Simulation summary

formula	symmetry	case	experiment	functional	magnetization M [μ_B/atom]
NiN6H12O4	C2/m	uniaxial [010] strain of +3.6%	-	rev-vdW-DF2	0.1
Ti3Co3GeSi2	P-6	-	-	PW91	0.0
TaRe2SnSe3S5	P3m1	-	-	PBE+D3(BJ)	0.0
CdMnO2	R-3m	-	-	DFT-PBEsol	1.2
Sr2CrSnO6	Fm-3m	-	-	DFT-PBEsol	0.2
Fe2NiSi	F-43m	-	saturation moment per atom = 1.025 μB (inverse Heusler, Hg2CuTi type, SQUID magnetometry)	revTPSS	1.2
CuSc2PbO6	P-6m2	-	-	HSEsol	0.1
Sr2NiWO6	P4/mbm	-	-	DFT (LDA)	0.1
Pb2ZrRuO6	P4/mmm	-	-	r2SCAN+rVV10	0.2
MnFeAlSb	P21	uniaxial [001] strain of +3%	-	DFT-PBE	0.9
Mn3FeCr8O16	Cm	-	-	PBE+U	0.0
Sr2VSnS6	P-3m1	pressurized to 3 GPa	-	DFT-PBE	0.1